First-principles data

1. Zn2SeTe (R3m), -2% biaxial strain in the (0001) plane: Stillinger-Weber (force field) (remark: without LO-TO splitting) highest Γ-point phonon frequency 322 cm-1
2. Al3P2As (P3m1), +2.4% biaxial strain in the (0001) plane, other dimensions held: revPBE+D3(BJ) calculated smallest valence-to-conduction band gap at the same k-point 2.318 eV
3. LaCN (C2/m, monoclinic): HSEsol calculated smallest valence-to-conduction band gap at the same k-point 1.485 eV
4. In4PAs3 (P3m1): GGA-PBE (remark: doubtful) Hill-averaged shear modulus GH 22.69 GPa, isotropic Young's modulus in the Voigt–Reuss–Hill (VRH) scheme 59.22 GPa, elastic stiffness constant C11 80.98 GPa, elastic stiffness constant C12 42.77 GPa, elastic stiffness constant C13 26.32 GPa, elastic stiffness constant C33 102.6 GPa
5. Cd3Ga2SnO8 (Cm, monoclinic), biaxial ε∥ = -2%, (100) plane: PBE+D3(BJ) calculated smallest valence-to-conduction band gap at the same k-point 0.346 eV
6. L10 NiFe: LDA mean atomic volume 10.3 A^3/atom [experimental value: volume 11.49 Å³/atom (diffraction)]
7. TlLiTi4O8 (F-43m): GGA-PBE formation energy -2.52 eV atom⁻¹
8. Ba2SrMn3O7 (Pmmm, orthorhombic): PBE+U magnetic moment 1.00 Bohr magnetons per atom
9. ZnSiN2 (R3m, rhombohedral), +1.6% equibiaxial strain in (0001), other strain components zero: PBE+D3(BJ) calculated band gap 0.53 eV
10. Hf4VSnS12, ultrathin sheet: GGA-PBEsol mean nearest-neighbor separation 2.468 Å, geometric thickness (center to center of the outermost atoms) 3.043 Å, a-axis lattice constant 7.159 Å, unit cell dimension b 9.366 Å, average distance from the V site to its 6 nearest neighbors 2.388 Å
11. Ta2TiVC4 (C2/m, monoclinic), uniaxial strain ε = +1.2% along [010]: GGA-PBE average DOS within approximately ±0.2 eV of the Fermi level 0.430 states/eV per atom, E_strained − E_unstrained 2.309 meV/atom, σ_uniaxial (tensile > 0) 5.827 GPa
12. CoAl2 (P-3m1, trigonal), pressure: 8 GPa: GGA-PBEsol a-axis lattice constant 2.702 Å, unit-cell edge length c 5.970 Å, D_calc 4.967 g/cm^3, mean nearest-neighbor separation 2.397 Å, shortest Co–neighbor distance in the first coordination shell 2.397 Å, maximum first-shell Co–neighbour separation r_max 2.397 Å
13. 3C-SiC (F-43m): GGA-PBEsol formation energy -0.27 eV atom⁻¹ [experimental value: formation enthalpy -65.3 kJ/mol (β, cubic, 298 K)]
14. scheelite-type KTcO4: GGA-PBE calculated band gap 3.41 eV
15. Ca2Cd6SiGe (P4mm, tetragonal): GGA-PBEsol mean atomic volume 23.0 A^3/atom
16. Pb3SnTi2O9 (Pmm2, orthorhombic), biaxial ε∥ = +3.6%, (010) plane: r²SCAN0 calculated smallest valence-to-conduction band gap at the same k-point 4.301 eV
17. Cs2Zn3N2Te (P6/mmm, hexagonal): LDA (remark: without LO-TO splitting) highest Γ-point phonon frequency 825 cm-1
18. Co2Pd2GeSi3 (Pm, monoclinic): GGA-PBEsol formation energy -0.58 eV atom⁻¹
19. Rb6BiAs (P4/mmm), at 6 GPa: HSE06+D3(BJ) calculated band gap 1.62 eV
20. B2 AuMg (Pm-3m, cubic), uniaxial strain ε = +3.6% along [001]: SCAN mean atomic volume 16.9 A^3/atom [experimental value: unstrained AuMg (Pm-3m): volume 17.31 Å³/atom (diffraction)]
21. NbHfO4 (Cmmm): GGA-PBE bulk modulus 216 GPa
22. Ba2TiSnO6 (P4mm, tetragonal), biaxial ε∥ = -2%, (001) plane: rigid-ion Morse (force field) (remark: doubtful) E_strained − E_unstrained 9.400 meV/atom, mean biaxial stress (tension positive) -5.817 GPa
23. spinel FeCr2S4 (Fd-3m, cubic), biaxial ε∥ = -1.5%, (001) plane: r²SCAN (remark: not the ground state; doubtful) average DOS within approximately ±0.4 eV of the Fermi level 0.415 states/eV per atom, spin polarization ratio near the Fermi energy -85.52 %
24. SnSi4C5 (I-4m2, tetragonal): PBEsol+D3 formation energy 0.02 eV atom⁻¹
25. CsPbI3 (I4/mcm, tetragonal), uniaxial strain ε = +2.4% along [100]: rSCAN hole conductivity effective mass (directional harmonic mean) 0.206 m0
26. zinc-blende AlP (F-43m, cubic), uniaxial strain ε = -0.8% along [110]: r²SCAN E_strained − E_unstrained 0.565 meV/atom, σ_uniaxial (tensile > 0) -1.108 GPa
27. orthorhombic-I ZrO2: HSE06@PBE calculated band gap 5.54 eV [experimental value: ZrO2 (phase not stated): band gap 5.6 eV]
28. PdPt3 (Pm-3m, cubic): GGA-PBE mean atomic volume 15.5 A^3/atom
29. Sr2Mn2ZnBi3 (I4mm, tetragonal): r²SCAN magnetic moment 0.91 Bohr magnetons per atom
30. orthorhombic CoTe2 (Pnnm, orthorhombic): LDA average DOS within approximately ±0.2 eV of the Fermi level 0.871 states/eV per atom
31. Ba2ZrTiO6 (P4mm, tetragonal): PET-MAD-S 1.6 (machine-learned potential) mean atomic volume 13.9 A^3/atom
32. ZnSe (P63mc), on the lattice of ZnS: GGA-PBEsol frequency of the lowest Γ-point optical mode (negative values denote imaginary frequencies) 16.23 cm-1, direction-averaged optical dielectric constant 7.059 [experimental value: unstrained ZnSe (F-43m): electronic permittivity 6.2]